When NaN3 (R-3m) is measured, the formation enthalpy is 21.7 kJ/mol (298.15 K). NaN3 (sodium nitride) (P4/mmm, no. 123) was studied in DFT (r2SCAN) (remark: doubtful), where its formation energy equals -0.11 eV/atom.
Rb2PdF5 (P4/mmm) (+1.2% biaxial strain in the (100) plane) was studied in DFT (PBEsol), where its minimum optical phonon frequency ω_min at the Γ point (imaginary modes negative) equals 41.83 1/cm.
Al3GaP3As (Pmm2, no. 25) was studied in DFT (r2SCAN) (remark: without LO-TO splitting), where its maximum zone-center phonon frequency (no LO-TO splitting) equals 464 1/cm.
Cd2ZnO3 (Cc) (at 2.5 GPa) was studied in DFT (r2SCAN), where its atomic volume equals 14.3 A^3/atom.
SbNS2Cl6 (Immm, no. 71) (under 2 GPa) was studied in HSE06+D3, where its distance from S to its farthest first-shell neighbor equals 1.473 angstrom and its ΔV/V equals -12.83 %.
the Sc-Pd-Ni-Cu compound Sc4PdNi2Cu (R-3m, no. 166) ((10-10) in-plane biaxial strain of +0.5%) was studied in hybrid DFT (HSE06), where its density of electronic states g(E) within roughly 0.2 eV on either side of the Fermi level equals 0.474 states/eV per atom, its strain energy E_s equals 0.457 meV/atom and its mean in-plane stress (negative in compression) equals 0.855 GPa.
Si2GeSn (Cm, no. 8) was studied in PET-OMAD-S (machine-learned potential), where its minimum optical phonon frequency ω_min at the Γ point (imaginary modes negative) equals 38.60 1/cm.
Cu2TiS3 (copper titanium sulfide) (C2/m, no. 12) was studied in DFT (PBEsol) (remark: doubtful: the gap is so narrow that the bands may be inverted), where its orientationally averaged effective hole mass (harmonic average) equals 0.652 m_0.
the Mg-Zr-Co compound MgZrCo (Cmcm, no. 63) (under 6 GPa) was studied in PET-OMat-S (machine-learned potential), where its minimum optical phonon frequency ω_min at the Γ point (imaginary modes negative) equals 96.30 1/cm.
the Ti-Mo-Pt compound Ti3Mo2Pt (P4/mmm, no. 123) (under 2 GPa) was studied in DFT (r2SCAN) (remark: without LO-TO splitting), where its maximum zone-center phonon frequency (no LO-TO splitting) equals 304 1/cm.
In the lab, YOF (R-3m) shows a volume of 13.10 Å³/atom (diffraction). tetragonal YOF (P4/nmm) was studied in SCAN+rVV10, where its atomic volume equals 13.2 A^3/atom.
Within HSE12, Ta2MoO8 (tantalum molybdenum oxide) (Cmm2, no. 35) is found to have a computed direct gap E_g,dir of 3.159 eV.
SrMgS2 (P4/mmm) was studied in r2SCAN+D4, where its effective mass of electrons equals 0.23 m_0.
the Y-Cu-Ga compound Y2CuGa (Fm-3m, no. 225) was studied in PET-OMAD-S (machine-learned potential), where its G_VRH equals 32.99 GPa, its polycrystalline Young's modulus (Hill) equals 84.91 GPa, its elastic stiffness constant C11 equals 98.12 GPa, its elastic stiffness constant C12 equals 50.59 GPa, its elastic stiffness constant C44 equals 41.09 GPa and its Hill-averaged Poisson ratio equals 0.287.
Sc2TiAuC (scandium titanium gold carbide) (P4/mmm, no. 123) (under 4 GPa) was studied in r2SCAN+rVV10, where its density of electronic states g(E) within roughly 0.2 eV on either side of the Fermi level equals 0.698 states/eV per atom.
γ-PbCsI3 (Pnma, no. 62) (+1% (001) biaxial strain, out-of-plane dimension fixed) was studied in DFT (r2SCAN), where its minimum optical phonon frequency ω_min at the Γ point (imaginary modes negative) equals 15.96 1/cm.
Within r2SCAN+rVV10, TiMn2S6 (P-3m1) is found to have a magnetization M of 0.67 μB/atom.
Cu3AsS4 (P-43m, no. 215) (+3% (111) biaxial strain, out-of-plane dimension fixed) was studied in PET-MAD-S 1.6 (machine-learned potential), where its strain energy E_s equals 18.18 meV/atom and its mean in-plane stress (negative in compression) equals 4.926 GPa.
PtCaBN (P4/nmm, no. 129) was studied in DFT (LDA), where its computed bandgap equals 0.00 eV.
La2TeS (P63/mmc, no. 194) was studied in hybrid DFT (HSE06), where its computed bandgap equals 0.00 eV.
Within r2SCAN+rVV10, HgBr2 (mercury bromide) (P3m1, no. 156) is found to have a minimum optical phonon frequency ω_min at the Γ point (imaginary modes negative) of 12.55 1/cm.
the Co-Au compound CoAu3 (R-3m, no. 166) was studied in EAM (force field), where its bulk modulus B equals 174 GPa.
Within DFT (PBEsol), SnGe3C2 (Cm, no. 8) (under 4 GPa) (remark: doubtful) is found to have a density of electronic states g(E) within roughly 0.2 eV on either side of the Fermi level of 0.286 states/eV per atom.
Within DFT (PBEsol), Ga2B2AsSb3 (R3m, no. 160) is found to have a formation energy of 0.19 eV/atom.